Calculated properties

When cubic Pb2SnTiO6 [Fm-3m, cubic] (external pressure of 4.5 GPa) is calculated with r²SCAN, the volume is 12.6 Å³ per atom.
We ran GGA-PBEsol on orthorhombic Ti2CN [Cmmm, orthorhombic] and found that its volume is 9.6 Å³ per atom.
We ran MACE-MPA-0 (machine-learned potential) on bixbyite Ga2O3 and found that its volume is 10.3 Å³ per atom. Measurements on Ga2O3 (C2/m) find a volume of 10.44 Å³/atom (273 K, diffraction).
When tetragonal Ti2Nb2VN5 [I4mm, tetragonal] (under biaxial strain of -2% in the (100) plane) is calculated with BLYP, the volume is 10.2 Å³ per atom.
When orthorhombic CoCuAl [Imma, orthorhombic] (external pressure of 12 GPa) is calculated with PET-OMat-S (machine-learned potential), the volume is 11.8 Å³ per atom.
When tetragonal RuAl2 [I4/mmm, tetragonal] is calculated with r²SCAN, the volume is 13.7 Å³ per atom.
When fcc Al is calculated with LDA, the volume is 15.8 Å³ per atom. As measured, it has a volume of 16.41 Å³/atom (diffraction).
When orthorhombic Au2AgSn [Amm2, orthorhombic] (uniaxial [001] strain of +3%) is calculated with MACE-MPA-0 (machine-learned potential), the volume is 19.7 Å³ per atom.
When tetragonal Ga2AlP3 [I-4m2, tetragonal] is calculated with PET-OMAD-S+D3(BJ) (machine-learned potential), the volume is 19.7 Å³ per atom.
When Ag5CuSn2 [Pmm2] is calculated with PET-MAD-S 1.6 (machine-learned potential), the volume is 18.1 Å³ per atom.
We ran GGA-PBEsol on tetragonal MoPO5 [P4/n, tetragonal] and found that its volume is 11.6 Å³ per atom. In experiments on MoPO5 (Cc), the volume is 12.23 Å³/atom (300 K, diffraction).
When TaMo6 [Fmmm] is calculated with GGA-PBE, the volume is 16.1 Å³ per atom.